Computed values

We ran AM05 on BaFCl in P4/nmm (under biaxial strain of -0.5% in the (100) plane) and found that its volume is 23.3 Å^3/atom. Experiment gives unstrained BaFCl (P4/nmm) a volume of 23.56 Å³/atom (diffraction).
When Ni3Cu2Al5 in P4/mmm (+3% [110] uniaxial strain) is calculated with PBE, the volume is 12.7 Å^3/atom.
We ran SevenNet-0 (machine-learned potential) on Co3Fe in C2/m (under biaxial strain of -1.2% in the (001) plane) and found that its volume is 11.0 Å^3/atom.
When beta-bismuth fluoride (under biaxial strain of +2% in the (001) plane) is calculated with PET-OMAD-S+D3(BJ) (machine-learned potential), the volume is 13.4 Å^3/atom. When unstrained BiF3 (Fm-3m) is measured, the volume is 12.09 Å³/atom (295 K, diffraction).
When C54 titanium disilicide in Fddd (under biaxial strain of +2% in the (001) plane) is calculated with PET-OMat-S (machine-learned potential), the volume is 14.6 Å^3/atom. Experiment gives unstrained TiSi2 (Fddd) a volume of 14.14 Å³/atom (diffraction).
When Hg2SeTe in P-4m2 is calculated with Stillinger-Weber (force field), the volume is 30.8 Å^3/atom.
We ran MACE-MPA-0+D3(BJ) (machine-learned potential) on Ge3Si3N8 in R3 (-2.4% biaxial strain in the (0001) plane) and found that its volume is 10.2 Å^3/atom.
We ran SevenNet-l3i5 (machine-learned potential) on ordered Zr0.75Hf0.25Se2 in P-4m2 and found that its volume is 24.3 Å^3/atom.